Al3GaSb2As2 (Fmm2, no. 42) by PET-OMat-S (machine-learned potential) → longitudinal wave velocity of the polycrystalline aggregate 4.845 km/s, polycrystalline shear wave velocity 2.783 km/s, Debye temperature Θ_D from the average sound velocity 307.5 K
In2Ga2SbAs3 (Pm) by PET-MAD-S 1.6 (machine-learned potential) → longitudinal wave velocity of the polycrystalline aggregate 4.130 km/s, polycrystalline shear wave velocity 2.308 km/s, Debye temperature Θ_D from the average sound velocity 254.4 K
sphalerite-type CdSe by PET-MAD-S 1.6 (machine-learned potential) → longitudinal wave velocity of the polycrystalline aggregate 3.520 km/s, polycrystalline shear wave velocity 1.661 km/s, Debye temperature Θ_D from the average sound velocity 181.4 K; vs measured: CdSe (P63mc): longitudinal speed of sound 3.86 km/s (single crystal, 300 K, piezoelectrically active mode), transverse speed of sound 1.54 km/s (300 K), Debye temperature 181 K
α-Ge by r2SCAN → longitudinal wave velocity of the polycrystalline aggregate 5.225 km/s, polycrystalline shear wave velocity 3.218 km/s, Debye temperature Θ_D from the average sound velocity 372.6 K; vs measured: longitudinal speed of sound 5400 m/s (low frequency), transverse speed of sound 3.26 km/s, Debye temperature 374 K (diamond, 300 K)
AlInGaPSb2 (C2221, no. 20) by PET-MAD-S 1.6 (machine-learned potential) → longitudinal wave velocity of the polycrystalline aggregate 4.400 km/s, polycrystalline shear wave velocity 2.474 km/s, Debye temperature Θ_D from the average sound velocity 270.7 K
In2AlGa2As4Sb (Cm) by PET-OMAD-S (machine-learned potential) → longitudinal wave velocity of the polycrystalline aggregate 4.253 km/s, polycrystalline shear wave velocity 2.343 km/s, Debye temperature Θ_D from the average sound velocity 262.5 K
ScAlIn2O6 (R3) by PBEsol → longitudinal wave velocity of the polycrystalline aggregate 7.026 km/s, polycrystalline shear wave velocity 3.643 km/s, Debye temperature Θ_D from the average sound velocity 540.4 K
In2AlPAs2 (Imm2) by PBEsol → longitudinal wave velocity of the polycrystalline aggregate 4.745 km/s, polycrystalline shear wave velocity 2.595 km/s, Debye temperature Θ_D from the average sound velocity 293.4 K
CuGaAl (F-43m, no. 216) by PET-OMat-S (machine-learned potential) → longitudinal wave velocity of the polycrystalline aggregate 4.800 km/s, polycrystalline shear wave velocity 2.391 km/s, Debye temperature Θ_D from the average sound velocity 316.3 K
Ta3C2N (R32, no. 155) by PBEsol → longitudinal wave velocity of the polycrystalline aggregate 6.355 km/s, polycrystalline shear wave velocity 3.658 km/s, Debye temperature Θ_D from the average sound velocity 542.5 K
InAl4GaN6 (Pm, no. 6) by PET-MAD-S 1.6 (machine-learned potential) → longitudinal wave velocity of the polycrystalline aggregate 8.611 km/s, polycrystalline shear wave velocity 4.920 km/s, Debye temperature Θ_D from the average sound velocity 723.7 K
Zn3CdTe2Se2 (Fmm2, no. 42) by r2SCAN → longitudinal wave velocity of the polycrystalline aggregate 3.897 km/s, polycrystalline shear wave velocity 2.042 km/s, Debye temperature Θ_D from the average sound velocity 226.5 K
zinc-blende GaN by PET-MAD-S 1.6 (machine-learned potential) → longitudinal wave velocity of the polycrystalline aggregate 7.415 km/s, polycrystalline shear wave velocity 4.243 km/s, Debye temperature Θ_D from the average sound velocity 624.1 K; vs measured: GaN (P63mc): transverse speed of sound 4.444 km/s (single crystal, average of measured single-crystal elastic constants), Debye temperature 600 K (298 K); GaN (wurtzite, P63mc): longitudinal speed of sound 8 km/s
In2AlGa3N6 (P1, no. 1) by SevenNet-0 (machine-learned potential) → longitudinal wave velocity of the polycrystalline aggregate 6.693 km/s, polycrystalline shear wave velocity 3.617 km/s, Debye temperature Θ_D from the average sound velocity 514.1 K
Si6SnGe5 (P31m) by GFN1-xTB (tight binding) → longitudinal wave velocity of the polycrystalline aggregate 5.740 km/s, polycrystalline shear wave velocity 3.085 km/s, Debye temperature Θ_D from the average sound velocity 357.4 K
Mg3CdO4 (P-43m) by PBEsol → longitudinal wave velocity of the polycrystalline aggregate 6.411 km/s, polycrystalline shear wave velocity 3.029 km/s, Debye temperature Θ_D from the average sound velocity 432.7 K
fcc Cu by MEAM (force field) → longitudinal wave velocity of the polycrystalline aggregate 4.856 km/s, polycrystalline shear wave velocity 2.400 km/s, Debye temperature Θ_D from the average sound velocity 352.3 K; vs measured: longitudinal speed of sound 4759 m/s (fcc, bulk waves), transverse speed of sound 2325 m/s (293 K), Debye temperature 310 K (fcc, 298 K)
BaSrF2Cl2 (Imma, no. 74) by LDA → longitudinal wave velocity of the polycrystalline aggregate 4.459 km/s, polycrystalline shear wave velocity 2.316 km/s, Debye temperature Θ_D from the average sound velocity 283.0 K
B4AlSbAs4 (Cm) by PET-OMAD-S (machine-learned potential) → longitudinal wave velocity of the polycrystalline aggregate 6.343 km/s, polycrystalline shear wave velocity 3.785 km/s, Debye temperature Θ_D from the average sound velocity 494.3 K
zinc-blende SiGe (F-43m, no. 216) by PBE → longitudinal wave velocity of the polycrystalline aggregate 6.284 km/s, polycrystalline shear wave velocity 3.852 km/s, Debye temperature Θ_D from the average sound velocity 452.4 K
Sc2GaAl3N6 (Cm, no. 8) by PBEsol → longitudinal wave velocity of the polycrystalline aggregate 8.398 km/s, polycrystalline shear wave velocity 4.302 km/s, Debye temperature Θ_D from the average sound velocity 629.4 K
RuGe (Pm-3m, no. 221) by AM05 → longitudinal wave velocity of the polycrystalline aggregate 5.804 km/s, polycrystalline shear wave velocity 2.849 km/s, Debye temperature Θ_D from the average sound velocity 400.3 K
Al4As3P (P-43m) by GFN1-xTB (tight binding) → longitudinal wave velocity of the polycrystalline aggregate 5.578 km/s, polycrystalline shear wave velocity 2.947 km/s, Debye temperature Θ_D from the average sound velocity 352.5 K
MgCd3Zn2S6 (C2, no. 5) by PBEsol → longitudinal wave velocity of the polycrystalline aggregate 4.734 km/s, polycrystalline shear wave velocity 2.254 km/s, Debye temperature Θ_D from the average sound velocity 267.6 K
B1 YP by r2SCAN → longitudinal wave velocity of the polycrystalline aggregate 6.330 km/s, polycrystalline shear wave velocity 3.826 km/s, Debye temperature Θ_D from the average sound velocity 443.3 K
antiperovskite Ca3PbO (Pm-3m) by PBE+D3(BJ) (remark: doubtful) → longitudinal wave velocity of the polycrystalline aggregate 4.797 km/s, polycrystalline shear wave velocity 2.994 km/s, Debye temperature Θ_D from the average sound velocity 349.3 K
cubic SrSnO3 (Pm-3m, no. 221) by MACE-MPA-0+D3(BJ) (machine-learned potential) → longitudinal wave velocity of the polycrystalline aggregate 6.554 km/s, polycrystalline shear wave velocity 3.789 km/s, Debye temperature Θ_D from the average sound velocity 524.5 K
Li3NbTeS3 (R3m, no. 160) by PBEsol → longitudinal wave velocity of the polycrystalline aggregate 2.753 km/s, polycrystalline shear wave velocity 1.523 km/s, Debye temperature Θ_D from the average sound velocity 164.8 K
Al8As3PSb4 (I-4m2) by PET-MAD-S 1.6 (machine-learned potential) → longitudinal wave velocity of the polycrystalline aggregate 5.189 km/s, polycrystalline shear wave velocity 2.950 km/s, Debye temperature Θ_D from the average sound velocity 330.6 K
pyrite-type SnO2 by PET-OMAD-S (machine-learned potential) → longitudinal wave velocity of the polycrystalline aggregate 6.711 km/s, polycrystalline shear wave velocity 3.674 km/s, Debye temperature Θ_D from the average sound velocity 546.4 K; vs measured: SnO2 (P42/mnm): transverse speed of sound 3.81 km/s, Debye temperature 570 K; SnO2 (rutile, P42/mnm): longitudinal speed of sound 7.02 km/s
diamond cubic Si (Fd-3m, no. 227) by PBE → longitudinal wave velocity of the polycrystalline aggregate 8.752 km/s, polycrystalline shear wave velocity 5.347 km/s, Debye temperature Θ_D from the average sound velocity 643.3 K; vs measured: longitudinal speed of sound 8600 m/s, transverse speed of sound 5.39 km/s (single crystal), Debye temperature 645 K (diamond, 300 K)
Na4MoWO8 (F-43m, no. 216) by PBEsol → longitudinal wave velocity of the polycrystalline aggregate 4.699 km/s, polycrystalline shear wave velocity 2.649 km/s, Debye temperature Θ_D from the average sound velocity 368.6 K